{"formula": "Ta2WN3", "sg": "R32", "xc": "LDA", "C33 [GPa]": 840.7, "C44 [GPa]": 201.3, "polycrystalline Poisson's ratio ν (Hill average)": 0.257, "vL (polycrystal) [km/s]": 6.643, "transverse wave speed cT in a polycrystalline solid [km/s]": 3.798, "ΘD (elastic) [K]": 578.7}
{"formula": "NbPt3SSe7", "sg": "P3m1", "xc": "PBE", "remark": "doubtful: it includes the strain energy of another functional's geometry", "formation energy [eV atom⁻¹]": -0.5}
{"formula": "PbRuSe4", "sg": "Cmmm", "xc": "PBE", "remark": "doubtful", "largest local magnetic moment (spin contribution) [μ_B]": 0.410}
{"formula": "ordered Mg0.25Zn0.75O", "sg": "P3m1", "xc": "GW (G0W0@PBEsol)", "theoretical electronic band gap [eV]": 2.6, "experimental value": "Mg0.25Zn0.75O (alloy, P63mc): band gap = 3.83 eV (film, optical absorption)"}
{"formula": "cubic sodium thiophosphate", "case": "+4.5% uniaxial strain along [111]", "xc": "PBEsol", "static relative permittivity": 11}
{"formula": "Sr2BiTaO6", "sg": "I4/m", "xc": "LDA", "theoretical direct band gap [eV]": 2.523}
{"formula": "tantalum nitride", "sg": "P6_3/mmc", "case": "-3% biaxial strain in the (0001) plane", "xc": "r2SCAN", "remark": "without LO-TO splitting", "maximum zone-center phonon frequency (no LO-TO splitting) [cm⁻¹]": 582}
{"formula": "ordered Ge0.2Si0.8", "sg": "Cm", "case": "+1% biaxial strain in the (100) plane", "xc": "Tersoff (force field)", "cell volume per atom [Å³/atom]": 21}
{"formula": "NbMoSe3Te", "sg": "P3m1", "xc": "PBE+D3(BJ)", "cell volume per atom [Å³/atom]": 21}
{"formula": "orthorhombic tridymite (silica)", "sg": "C222_1", "xc": "r2SCAN", "theoretical electronic band gap [eV]": 6.2, "experimental value": "SiO2 (amorphous, fused silica): band gap = 8.7 eV"}
{"formula": "InAl5P6", "sg": "P31m", "xc": "MACE-MPA-0+D3(BJ) (machine-learned potential)", "remark": "without LO-TO splitting", "maximum zone-center phonon frequency (no LO-TO splitting) [cm⁻¹]": 425}
{"formula": "YVCoCu", "sg": "Amm2", "case": "on the lattice of YVCoAu", "xc": "PBE", "nearest-neighbor distance averaged over all atoms [Å]": 2.468, "⟨d⟩ from the Cu site to its 11 NNs [Å]": 2.858}
{"formula": "TiAl", "sg": "P-6m2", "case": "-1% biaxial strain in the (0001) plane", "xc": "PBE", "mean density of states in a window of roughly ±0.2 eV centred on EF [states/eV per atom]": 1.234, "average band velocity magnitude at EF [10⁵ m/s]": 2.965, "E_strain [meV per atom]": 2.472, "half-trace of the in-plane stress tensor (compression negative) [GPa]": -2.011}
{"formula": "SrHfZn6Ge3", "sg": "P-6", "xc": "PBEsol", "mean density of states in a window of roughly ±0.4 eV centred on EF [states/eV per atom]": 0.266}
{"formula": "ScLiC2", "sg": "P4/nmm", "xc": "PET-OMat-S (machine-learned potential)", "remark": "without LO-TO splitting", "maximum zone-center phonon frequency (no LO-TO splitting) [cm⁻¹]": 1456}
{"formula": "KBeSb", "sg": "P6_3/mmc", "xc": "GW (G0W0@PBE)", "theoretical direct band gap [eV]": 1.928}
{"formula": "ordered Mg0.2Hg0.8S", "sg": "I-4m2", "xc": "r2SCAN", "K0 [GPa]": 59}
{"formula": "Hf4AuCuAl6", "sg": "C2/m", "case": "+0.5% biaxial strain in the (001) plane", "xc": "PBEsol", "a [Å]": 8.930, "cell parameter along the b axis [Å]": 5.280, "lattice constant c [Å]": 9.077, "volumetric mass density [g cm⁻³]": 9.399, "nearest-neighbor distance averaged over all atoms [Å]": 2.708, "shortest Al–X distance (X in the first shell) [Å]": 2.507}
{"formula": "ordered LiTa0.5Nb0.5O3", "sg": "R-3", "xc": "MACE-MPA-0+D3(BJ) (machine-learned potential)", "wavenumber of the lowest-lying optical phonon at the Brillouin zone centre (negative if imaginary) [cm⁻¹]": -107.0}
{"formula": "IrCoNiSi6", "sg": "P3m1", "xc": "SevenNet-0 (machine-learned potential)", "remark": "without LO-TO splitting", "maximum zone-center phonon frequency (no LO-TO splitting) [cm⁻¹]": 378}
{"formula": "KAsCO", "sg": "R3m", "xc": "r2SCAN", "formation energy [eV atom⁻¹]": -0.6}
{"formula": "MgHfO3", "sg": "I4/mcm", "xc": "MACE-MPA-0 (machine-learned potential)", "formation energy [eV atom⁻¹]": -3.0}
{"formula": "In2Ga4AlAs7", "sg": "Imm2", "xc": "PBEsol", "volumetric mass density [g cm⁻³]": 5.186, "nearest-neighbor distance averaged over all atoms [Å]": 2.496, "a [Å]": 4.090, "cell parameter along the b axis [Å]": 4.093, "lattice constant c [Å]": 40.55, "⟨d⟩ from the As site to its 4 NNs [Å]": 2.508}
{"formula": "K2AgFeF6", "sg": "Fm-3m", "xc": "RPBE", "remark": "not the ground state", "largest local magnetic moment (spin contribution) [μ_B]": 4.095}
{"formula": "CsKMgTe2", "sg": "P-4m2", "xc": "r2SCAN", "remark": "without LO-TO splitting", "maximum zone-center phonon frequency (no LO-TO splitting) [cm⁻¹]": 231}
{"formula": "MgCu2", "sg": "I4/mmm", "case": "+1.5% uniaxial strain along [100]", "xc": "PBE+D3(BJ)", "mean density of states in a window of roughly ±0.2 eV centred on EF [states/eV per atom]": 0.307, "average band velocity magnitude at EF [10⁵ m/s]": 10.68, "uniaxial stress σ (positive in tension) [GPa]": -0.393}
{"formula": "ordered InTe0.25Se0.5S0.25", "sg": "P3m1", "xc": "PET-OMat-S+D3(BJ) (machine-learned potential)", "K0 [GPa]": 28}
{"formula": "ordered Sn0.5Ge0.5Pb3", "sg": "Amm2", "xc": "MACE-MPA-0 (machine-learned potential)", "remark": "doubtful: it relaxed to a cell whose proportions differ from the given one's by over 8%; without LO-TO splitting", "maximum zone-center phonon frequency (no LO-TO splitting) [cm⁻¹]": 155}
{"formula": "HfWTi2O8", "sg": "Pmmm", "case": "+0.8% biaxial strain in the (001) plane", "xc": "PET-OMat-S (machine-learned potential)", "cell volume per atom [Å³/atom]": 12}
{"formula": "Ag3VO4", "sg": "I-42m", "xc": "HSEsol", "theoretical electronic band gap [eV]": 1.9}
{"formula": "ordered InAs0.5Sb0.5", "sg": "P-4m2", "xc": "PBE", "cell volume per atom [Å³/atom]": 33}
{"formula": "Ni3O4", "sg": "I4_1/amd", "case": "on the lattice of Mn3O4", "xc": "LDA", "remark": "doubtful: it relaxed to a cell whose proportions differ from the given one's by over 8%", "total magnetic moment per atom [μB/atom]": 0.0}